First-principles data

tetragonal Ti2Pt2GeSi in P-4m2, neutral antisite Pt on the Ge sublattice (PtGe), -0.75% biaxial strain in the (001) plane, 48-atom supercell by PBEsol → mean outward shift of the defect site's first shell of neighbours 0.126 Å, largest shift of a host atom 0.127 Å
CuAu-ordered Ga2AsSb, neutral antisite Ga on the Sb sublattice (GaSb), +2.4% biaxial strain in the (001) plane, 32-atom supercell by LDA (remark: doubtful) → net spin moment of the cell 0.221 μB, largest spin moment on one atom 0.021 μB
Bi3SbTe6 in Pm, sheet, 1 layer by rev-vdW-DF2 → electron affinity 4.59 eV
rhombohedral InGaNAs in R3m, (11-20) face, slab thickness = 3.8 Å by PBE → ionization energy 5.36 eV
monoclinic In6P4SbAs in Pm by PET-OMat-S (machine-learned potential) → bulk modulus 51 GPa
monoclinic IrSe2 in C2/m by PET-MAD-S 1.6 (machine-learned potential) → volume 19.6 Å³ per atom; vs measured: IrSe2 (Pnma): volume = 19.35 Å³/atom (diffraction)
tetragonal La2Sb in I4/mmm, Sn substituting for Sb (SnSb), on 1 of 10 sublattice sites by LDA → substitution energy 0.95 eV
trigonal CoI2 in P-3m1, two-dimensional crystal, 2L by rev-vdW-DF2 → mean distance to the nearest neighbour 2.649 Å, height between the outermost atoms 9.197 Å, mean spacing of the layers 6.288 Å
alpha-NaS, (10-10) face, slab thickness = 4.4 Å by HSE06 → ionization energy 4.17 eV
CoCuAl2 in P4/mmm, neutral Al-on-Cu antisite, 32-atom cell, from the pure elements by LDA (remark: doubtful: it includes the strain energy of another functional's geometry) → formation energy 0.83 eV
trigonal CdZnS2 in P3m1, (11-20) face, slab thickness = 7.9 Å by HSE06@PBE → calculated smallest direct gap 3.161 eV
chalcopyrite CuGaS2 in I-42d, (110) face, slab thickness = 7.5 Å by PBEsol → ionization energy 5.39 eV
CdF2, slab cut parallel to the (111) plane, roughly 10 angstroms thick by PBE → calculated smallest direct gap 3.403 eV
rhombohedral PbSiCS in R3m, two-dimensional crystal, layer count 1 by PBE+D3(BJ) → cleavage energy 0.23 J/m²
CuPt-type InGaP2, neutral antisite Ga on the In sublattice (GaIn), 28-atom cell, chemical potentials of the pure elements by WC (remark: doubtful: it includes the strain energy of another functional's geometry) → formation energy -0.41 eV
rhombohedral CoNiAl3 in R3m, Zn substituting for Ni (ZnNi), with 14.3% zinc by PBEsol → lattice constant a 2.749 Å, lattice constant c 30.83 Å, mean distance from the doped site to its 12 nearest neighbours 2.697 Å, change in volume per atom 1.335 %
orthorhombic V2O2ClBr in Pmm2, two-dimensional crystal, 2L by PBE+D3(BJ) → magnetic moment 0.67 μB per atom
monoclinic HfZr2TiO8 in Pm by PBEsol → lattice constant a 6.346 Å, lattice constant b 3.945 Å, lattice constant c 9.461 Å
LiAlAs2O7 in C2 by LAK → calculated widest gap near the Fermi level 3.951 eV, calculated gap between filled and empty levels 3.951 eV
rhombohedral Al2NP in R3m, (11-20) face, slab thickness = 8.7 Å by HSE06 → ionization energy 5.50 eV
TiSi2, slab cut parallel to the (001) plane, thickness ~8 Å, Zr replacing the outermost Ti atoms by PBEsol → work function 3.49 eV
ZnTe in P6422 by PBE → calculated band gap 0.60 eV; vs measured: ZnTe (F-43m): band gap = 2.39 eV (2 K)
α-ThSi2-type LaSi2, Hf substituting for La (HfLa), on 1 of 10 sublattice sites by PBE → substitution energy 2.20 eV
InPbTe2, slab cut parallel to the (110) plane, approximately 13 Å thick, {100} in cubic notation by PBEsol (remark: doubtful) → density of states within about 0.2 eV of the Fermi level 0.352 states/eV per atom